First-principles data

As measured, HfSi (Pnma) has a volume of 16.97 Å³/atom (diffraction). Within DFT-PBE, FeB-type hafnium monosilicide is found to have an average volume per atom of 17 Å³ per atom.

SnGe9 (space group #44) (-2% (100) biaxial strain) was studied in DFT-PBE, where its average volume per atom equals 24 Å³ per atom.

Within DFT-r2SCAN, TiCoCuAl (space group P4mm) (+1% uniaxial strain along [100]) is found to have an average volume per atom of 13 Å³ per atom.

Mo3ReSe8 (space group #25) was studied in DFT (LDA), where its average volume per atom equals 19 Å³ per atom.

Al3Pt2 (space group P-3m1) was studied in EAM (force field), where its average volume per atom equals 16 Å³ per atom.

Experimentally, Ir (Fm-3m) has a volume of 14.15 Å³/atom (diffraction). Within GFN1-xTB (tight binding), Ir (space group P63/mmc) is found to have an average volume per atom of 15 Å³ per atom.

Within DFT-PBEsol, SnSi3Ge4 (space group #215) (-1% (001) biaxial strain) is found to have an average volume per atom of 23 Å³ per atom.

W4S7Se (space group #156) (-1% (0001) biaxial strain) was studied in GFN1-xTB (tight binding), where its average volume per atom equals 17 Å³ per atom.